Calculated properties

MgS4Se4Zn7 in P1 by r²SCAN -> a-axis lattice constant 3.933 Å, b lattice parameter 7.533 Å, lattice parameter c 12.24 Å
Ge2HfO8Si in C2/m by r²SCAN -> a-axis lattice constant 8.776 Å, b lattice parameter 5.899 Å, lattice parameter c 4.476 Å
AgIn3Ti4 in Fmmm, Al atom occupying an In lattice site (next to 4 Ag and 8 Ti), 1/12 substitution by r²SCAN -> a-axis lattice constant 5.873 Å, b lattice parameter 5.877 Å, lattice parameter c 16.90 Å, average distance from the dopant site to its 12 nearest neighbors 2.892 Å, relative change in mean atomic volume -0.934 %
In9Mg2Sr in P4/mmm, Au atom occupying a Mg lattice site, 1/8 substitution by r²SCAN (remark: doubtful: the k-mesh, or the interpolation on it, may be too coarse) -> a-axis lattice constant 4.768 Å, lattice parameter c 13.55 Å, average distance from the dopant site to its 12 nearest neighbors 3.405 Å
F6Fr3Ir in Fm-3m by r²SCAN -> a-axis lattice constant 9.707 Å
ordered In0.4Ga0.6N in Imm2 by r²SCAN -> a-axis lattice constant 3.303 Å, b lattice parameter 16.57 Å, lattice parameter c 4.722 Å
Al2YZn2 in I4/mmm by r²SCAN -> a-axis lattice constant 4.077 Å, lattice parameter c 10.92 Å
B2Co3Tb in P6/mmm by GGA-PBEsol -> a-axis lattice constant 4.929 Å, lattice parameter c 2.971 Å; vs expt.: a = 5.048 Å (298 K)
CsCuS3U in Cmcm, Cd atom occupying a Cu lattice site, Cd doping level: 25% by GGA-PBEsol -> a-axis lattice constant 3.959 Å, b lattice parameter 15.22 Å, lattice parameter c 10.23 Å, average distance from the dopant site to its 4 nearest neighbors 2.503 Å, relative change in mean atomic volume 2.685 %
Hg2Zn3Se3Te2 in Cm, Mg substituting for Zn (site 1 of 3), 1 in 9 by r²SCAN -> a-axis lattice constant 14.26 Å, b lattice parameter 4.273 Å, lattice parameter c 10.49 Å, average distance from the dopant site to its 4 nearest neighbors 2.706 Å, relative change in mean atomic volume 1.075 %
Na4AgCl5 in R-3m by GGA-PBEsol -> a-axis lattice constant 3.957 Å, lattice parameter c 47.69 Å, D_calc 2.905 g/cc, average nearest-neighbor distance ⟨dNN⟩ 2.777 Å, minimum nearest-neighbour distance 2.730 Å
Ag3Cu4 in R-3m by r²SCAN -> a-axis lattice constant 2.740 Å, lattice parameter c 45.68 Å
cubic monostrontium ruthenate by r²SCAN -> a-axis lattice constant 3.938 Å, D_calc 6.434 g/cc, average nearest-neighbor distance ⟨dNN⟩ 2.132 Å, mean bond length at the Ru site for 6-fold coordination 1.969 Å; vs expt.: SrRuO3 (orthorhombic perovskite, Pnma): density = 6518 kg/m³
Ni2RhSc4Zn in R-3m, Cd atom occupying a Zn lattice site, 1/4 substitution by r²SCAN -> a-axis lattice constant 4.554 Å, lattice parameter c 22.42 Å, average distance from the dopant site to its 8 nearest neighbors 2.881 Å, relative change in mean atomic volume 1.278 %
Ge2MgPdSr in I-4m2, In atom occupying a Pd lattice site, 1/5 substitution by r²SCAN -> a-axis lattice constant 4.361 Å, lattice parameter c 11.23 Å, average distance from the dopant site to its 4 nearest neighbors 2.782 Å, relative change in mean atomic volume 2.746 %
GeNiPd in P4/nmm, In atom occupying a Ni lattice site, 1/8 substitution by r²SCAN -> a-axis lattice constant 3.680 Å, lattice parameter c 6.255 Å, average distance from the dopant site to its 8 nearest neighbors 2.647 Å, relative change in mean atomic volume 4.633 %
AgCu3 in P4/mmm by r²SCAN -> a-axis lattice constant 2.745 Å, lattice parameter c 13.73 Å, D_calc 9.578 g/cc, average nearest-neighbor distance ⟨dNN⟩ 2.564 Å, minimum nearest-neighbour distance 2.473 Å
Ni3Zn2Zr in P-3m1 by r²SCAN -> a-axis lattice constant 4.181 Å, lattice parameter c 10.41 Å
SrCuO2 in Cmcm, Sb substituting for Cu, 1 in 8 by r²SCAN -> a-axis lattice constant 3.629 Å, b lattice parameter 16.27 Å, lattice parameter c 3.974 Å, average distance from the dopant site to its 4 nearest neighbors 2.045 Å, relative change in mean atomic volume 2.901 %
Mg2GeO4 in Imma, Nb substituting for Ge, 1 in 4 by r²SCAN -> a-axis lattice constant 6.009 Å, b lattice parameter 5.930 Å, lattice parameter c 8.348 Å, average distance from the dopant site to its 6 nearest neighbors 2.053 Å, relative change in mean atomic volume 2.947 %
FeO3Rb3 in C2/m, In atom occupying a Fe lattice site, 1/4 substitution by HSE -> a-axis lattice constant 7.458 Å, b lattice parameter 11.71 Å, lattice parameter c 6.894 Å, average distance from the dopant site to its 4 nearest neighbors 2.072 Å, relative change in mean atomic volume 2.593 %
LiInW2O8 (lithium indium double tungstate) in C2/c by HSE -> a-axis lattice constant 9.621 Å, b lattice parameter 11.74 Å, lattice parameter c 4.937 Å; vs expt.: a = 9.581, b = 11.591, c = 4.957 Å (293 K, powder X-ray diffraction, on the paper's own axes)
HfTaCN in P3m1 by r²SCAN -> a-axis lattice constant 3.110 Å, lattice parameter c 5.435 Å, D_calc 14.06 g/cc, average nearest-neighbor distance ⟨dNN⟩ 2.227 Å, minimum nearest-neighbour distance 2.200 Å
Al8Mn5 in R3m, Ti atom occupying a Mn lattice site (next to 8 Al and 4 Mn), 1/10 substitution by GGA-PBEsol -> a-axis lattice constant 12.59 Å, lattice parameter c 7.699 Å, average distance from the dopant site to its 12 nearest neighbors 2.707 Å, relative change in mean atomic volume 2.618 %
GaAl2N2As in P3m1 by r²SCAN -> a-axis lattice constant 3.377 Å, lattice parameter c 16.91 Å
Ba2Ag6As5 in I4/mmm by r²SCAN -> a-axis lattice constant 4.582 Å, lattice parameter c 28.18 Å
LaMg4Zn8 in C2/m, Mn atom occupying a Mg lattice site, 1/8 substitution by r²SCAN -> a-axis lattice constant 10.67 Å, b lattice parameter 9.350 Å, lattice parameter c 5.171 Å, average distance from the dopant site to its 14 nearest neighbors 2.983 Å, relative change in mean atomic volume -0.988 %
AlPSe3 in C2/m, Sn atom occupying a P lattice site, 1/6 substitution by r2SCAN+D3(BJ) -> a-axis lattice constant 17.60 Å, b lattice parameter 3.503 Å, lattice parameter c 9.493 Å, average distance from the dopant site to its 3 nearest neighbors 2.676 Å, relative change in mean atomic volume 0.164 %
Al2As3In2P in Pmm2, Sn atom occupying an In lattice site (next to 4 As), 1/8 substitution by r²SCAN -> a-axis lattice constant 4.134 Å, b lattice parameter 8.237 Å, lattice parameter c 5.880 Å, average distance from the dopant site to its 4 nearest neighbors 2.672 Å, relative change in mean atomic volume 0.823 %
Fe2RbTe3 in C2221, Rh atom occupying a Fe lattice site, 1/8 substitution by r²SCAN -> a-axis lattice constant 10.38 Å, b lattice parameter 12.60 Å, lattice parameter c 6.015 Å, average distance from the dopant site to its 7 nearest neighbors 2.744 Å, relative change in mean atomic volume -0.880 %
AlGa2PSb2 in I-4m2, Sn atom occupying a Sb lattice site, 1/10 substitution by r²SCAN -> a-axis lattice constant 4.168 Å, lattice parameter c 17.98 Å, average distance from the dopant site to its 4 nearest neighbors 2.606 Å, relative change in mean atomic volume 0.169 %
B2GaP2Sb in P3m1, Si atom occupying a P lattice site (next to 3 B and 1 Ga), 1/8 substitution by r²SCAN -> a-axis lattice constant 3.581 Å, lattice parameter c 8.981 Å, average distance from the dopant site to its 4 nearest neighbors 2.202 Å, relative change in mean atomic volume -0.226 %